Within LDA, C8H7Cl4N2O2 in P21/m, no. 11 is found to have a near-Fermi-level density of states (DOS, window half-width ≈ 0.4 eV) of 0.046 states/eV per atom.
CsCl-type SrSe in Pm-3m was studied in LDA, where its conduction-band effective mass equals 0.37 mₑ.
Within rev-vdW-DF2, SnSi3Sb4S4 in P1, no. 1 (with the lattice vectors of SnSi3As4S4) is found to have an average nearest-neighbor distance ⟨dNN⟩ of 2.349 Å and a mean bond length between the Sb site and its 3 nearest neighbours of 2.751 Å.
Ga2AlN2P in Imm2 was studied in PET-MAD-S 1.6 (machine-learned potential), where its average volume per atom equals 14 Å3/atom.
Within HLE17, Ag4TeF2 in I4/mmm, no. 139 is found to have a calculated minimum vertical band gap of 3.128 eV.
Within PBEsol, Zr8Ru3Pd in P4/mmm, no. 123 is found to have an average volume per atom of 19 Å3/atom.
ordered Mg0.5Cd0.5Se in Amm2, no. 38 (+1% equibiaxial strain in (100)) was studied in vdW-DF-cx, where its average volume per atom equals 29 Å3/atom.
TaAs in I41md, no. 109 was studied in HISS, where its calculated band gap equals 0.0 eV.
Within HSE12, SrHfSb2O8 in P-3, no. 147 (with the lattice vectors of SrHfP2O8) is found to have a calculated minimum vertical band gap of 4.533 eV and a median of the energy distribution of optical transitions of 10.40 eV.
Experiment gives RuO2 (P42/mnm) a band gap of 0 eV (a metal, no gap). RuO2 in C2/m, no. 12 was studied in HISS (remark: doubtful), where its calculated band gap equals 0.5 eV.
Cs6OSe2 in P-3m1 was studied in PBEsol, where its calculated minimum vertical band gap equals 1.998 eV.
Co3Pd2 in P4/mmm, no. 123 was studied in PBEsol, where its magnetization M equals 1.2 μB per atom.
TaTiSn2Se8 in C2/m, no. 12 was studied in r2SCAN, where its average volume per atom equals 26 Å3/atom.
Within r2SCAN, ZrPd7Pt in Imm2, no. 44 is found to have a density of 12.29 g/cm³, an average nearest-neighbor distance ⟨dNN⟩ of 2.789 Å, an a-axis length of 3.955 Å, a unit cell dimension b of 8.384 Å, a c-axis length of 8.408 Å and a mean bond length between the Zr site and its 12 nearest neighbours of 2.795 Å.
When Y2O3 (Ia-3) is measured, the band gap is 5.6 eV (approximate value). Within HSE06, A-type Y2O3 in P-3m1, no. 164 is found to have a calculated band gap of 5.8 eV.
Cs2RbAsF6 in Fm-3m, no. 225 was studied in r2SCAN, where its average volume per atom equals 21 Å3/atom.
Within PET-OMAD-S (machine-learned potential), Pb2MgSn2S5 in R-3m, no. 166 is found to have an E_f of -0.7 eV atom⁻¹.
RuPd3Ge2Si2 in P4mm, no. 99 (+1.5% equibiaxial strain in (001)) was studied in r2SCAN, where its average volume per atom equals 15 Å3/atom.
Within PET-OMat-S (machine-learned potential), ordered In0.75Ga0.25As in I4/mmm, no. 139 (-1.6% equibiaxial strain in (001)) is found to have a ΔE vs. the undeformed cell of 4.837 meV atom⁻¹ and a ⟨σ∥⟩ (tension positive) of -2.236 GPa.
Within r2SCAN, Tl2PbF2I4 in I4/mmm, no. 139 is found to have a conduction-band effective mass of 0.29 mₑ.
AgCu2PTe4 in I-42m, no. 121 was studied in N12, where its GH equals 20.45 GPa, its Hill-averaged Young's modulus equals 54.35 GPa, its elastic tensor component C11 equals 71.64 GPa, its elastic tensor component C12 equals 45.24 GPa, its elastic tensor component C13 equals 44.71 GPa and its elastic tensor component C33 equals 64.35 GPa.
Fe3Pt2PdNi6 in Pmm2, no. 25 was studied in SevenNet-0 (machine-learned potential), where its E_f equals 0.0 eV atom⁻¹.
Within HSE06, LiO2Cl in Cmcm, no. 63 (remark: doubtful: it relaxed to a cell whose proportions differ from the given one's by over 8%) is found to have a calculated minimum vertical band gap of 5.274 eV.
C6H3Cl3 in C2/c, no. 15 (under an applied pressure of 1 GPa) was studied in r2SCAN+rVV10, where its directionally averaged hole effective mass (harmonic mean) equals 1.610 mₑ.
Within PBEsol+SOC, TaRuNi4 in F-43m, no. 216 is found to have a magnetization M of 0.2 μB per atom.
Cu2CdSiS2Se2 in C2 (+2.25% shear strain between [100] and [010]) was studied in PBE0, where its calculated minimum vertical band gap equals 2.551 eV.
Zr5TaSiC3 in P3m1, no. 156 was studied in LDA, where its average volume per atom equals 16 Å3/atom.
CeNiSi in P63/mmc, no. 194 was studied in HSE06, where its calculated band gap equals 0.4 eV.
Co4PtNiAl2 in Cmmm, no. 65 was studied in EAM (force field), where its GH equals 43.48 GPa, its Hill-averaged Young's modulus equals 118.5 GPa, its Voigt-Reuss-Hill Poisson ratio ν_VRH equals 0.362, its polycrystalline P-wave velocity equals 4.753 km s⁻¹, its transverse elastic wave velocity in the polycrystal equals 2.209 km s⁻¹ and its θD from elastic constants equals 317.8 K.
Within rev-vdW-DF2, C7H9NO2S in P1, no. 1 (remark: doubtful) is found to have a directionally averaged hole effective mass (harmonic mean) of 4.176 mₑ.
Within r2SCAN, Pd2AuBi4 in R-3m (at 3 GPa) is found to have an a-axis length of 4.556 Å, a c-axis length of 28.41 Å, a density of 12.15 g/cm³, an average nearest-neighbor distance ⟨dNN⟩ of 2.826 Å, a minimum first-shell coordination distance d_min of Pd of 2.762 Å and a maximum first-shell bond length around palladium of 2.994 Å.
Rh2MnIn in P4/mmm (spins 120° spiral) was studied in PBEsol, where its magnetization M equals 0.0 μB per atom.